DFT results

compound  symmetry  case  functional  remark  result  observed
Zr₄AsN₂S  P6̄m2  -  DFT (r2SCAN)  -  density of states within about 0.2 eV of the Fermi energy 0.380 states/eV per atom  -
FeLaCN  P4/nmm  -  WC  -  density of states within about 0.2 eV of the Fermi energy 0.401 states/eV per atom  -
2H-NbTe2  P63/mmc  -  r2SCAN+D3(BJ)  -  density of states within about 0.2 eV of the Fermi energy 0.900 states/eV per atom  -
CaTl3  Pm-3m  (111) surface, 16.5 Å film  DFT (LDA)  doubtful  density of states within about 0.2 eV of the Fermi energy 0.652 states/eV per atom  -
Al₂VTi  P4/mmm  -  hybrid DFT (HSE06)  -  density of states within about 0.2 eV of the Fermi energy 0.419 states/eV per atom; Fermi velocity averaged over the Fermi surface 4.775 10⁵ m/s  -
Ru₂EuAs₂ (101) surface  I4/mmm  7.7 Å thick film  DFT-PBEsol  -  density of states within about 0.2 eV of the Fermi energy 1.415 states/eV per atom; DOS spin polarization near EF 40.45 %; largest atomic spin magnetic moment 6.755 Bohr magnetons  -
Pd5Sn  C2/m  (100) surface, 8.3 Å film  DFT-PBEsol  -  density of states within about 0.2 eV of the Fermi energy 0.990 states/eV per atom  -
PdMo₂Hf₃ (010) surface  Cmmm  20.6 Å thick film  DFT-PBEsol  -  density of states within about 0.2 eV of the Fermi energy 1.018 states/eV per atom  -
orthorhombic palladium monosilicide (110) surface  -  7.3 Å thick film  hybrid DFT (HSE06)  -  density of states within about 0.2 eV of the Fermi energy 0.216 states/eV per atom  -
ZnCu₂Au  Pmm2  -  DFT-PBEsol  -  density of states within about 0.2 eV of the Fermi energy 0.280 states/eV per atom; Fermi velocity averaged over the Fermi surface 9.902 10⁵ m/s; Voigt–Reuss–Hill shear modulus 37.17 GPa; Hill-averaged Young's modulus 103.2 GPa; Poisson's ratio νH in the Hill approximation 0.388; polycrystalline longitudinal sound velocity 4.090 km s⁻¹  -
PdTa₈  -  (100)-oriented slab, approx. thickness 10 Å, V instead of the outermost Ta  DFT (r2SCAN)  -  density of states within about 0.2 eV of the Fermi energy 1.105 states/eV per atom; DOS spin polarization near EF 14.69 %; largest atomic spin magnetic moment 2.328 Bohr magnetons  -
HoTiGe  P4/nmm  -  DFT (r2SCAN)  -  density of states within about 0.2 eV of the Fermi energy 0.736 states/eV per atom; DOS spin polarization near EF -0.59 %; largest atomic spin magnetic moment 4.093 Bohr magnetons  ordered moment = 10 μB (for Ho, at 2 K, by neutron diffraction, on a powder)
NbZr₃N₃ (001) surface  Cmcm  11.5 Å thick film  SG4  -  density of states within about 0.2 eV of the Fermi energy 0.557 states/eV per atom  -
GaIrYLa  -  (010)-oriented slab, thickness ≈ 10 Å, indices referred to the ordered cell, Sn substituted for the outermost Ga  DFT (r2SCAN)  -  density of states within about 0.2 eV of the Fermi energy 0.710 states/eV per atom  -
Ba2Sr2Zn  I4/mmm  (101) surface, 12.1 Å film  r2SCAN+SOC  -  density of states within about 0.2 eV of the Fermi energy 1.393 states/eV per atom  -
IrSr₂O₃  Immm  -  BEEF-vdW  -  density of states within about 0.2 eV of the Fermi energy 0.272 states/eV per atom  -